formula	symmetry	system	measured	functional	remark	highest Γ-point phonon frequency [1/cm]
Ga₆P₂As₃Sb	P4̄m2, tetragonal	same cell size and shape as In₆P₂As₃Sb	-	GFN1-xTB (tight binding)	without LO-TO splitting	258
Mg₂HgZn₃S₆	P3m1, trigonal	-	-	SevenNet-l3i5 (machine-learned potential)	without LO-TO splitting	380
AgAlS₂	P3m1, trigonal	-	-	PET-OMAD-S (machine-learned potential)	without LO-TO splitting	441
KCdClBr2	P21/m	-	-	PBEsol	without LO-TO splitting	249
YAl	Cmcm, orthorhombic	-	-	HSE06	doubtful: it relaxed to a cell whose proportions differ from the given one's by over 8%; without LO-TO splitting	325
BeTe	P4₂/mnm, tetragonal	-2% [110] uniaxial strain	BeTe (F-43m): highest zone-centre phonon = 461 cm⁻¹ (film, Raman scattering)	r2SCAN	without LO-TO splitting	505
In₄GaP₃As₂	Imm2, orthorhombic	-	-	PBEsol	without LO-TO splitting	327
Ga6AlN7	I-4m2	-	-	r2SCAN	without LO-TO splitting	791
Hg₅S₂Se₃	Imm2, orthorhombic	-	-	r2SCAN	without LO-TO splitting	262
C40 CrSi₂	P6₂22, hexagonal	(0001) plane strained biaxially by -2%	CrSi2 (P6222): highest zone-centre phonon = 456 cm⁻¹ (the highest Raman-active mode, at 295 K, by Raman spectroscopy, on a single crystal)	BLYP	without LO-TO splitting	435
K2CdZrO4	I-4	-	-	MACE-MPA-0 (machine-learned potential)	doubtful: it relaxed to a cell whose proportions differ from the given one's by over 8%; without LO-TO splitting	689
ZnIn₃AsTe₄	P1, triclinic	-	-	PBEsol	without LO-TO splitting	221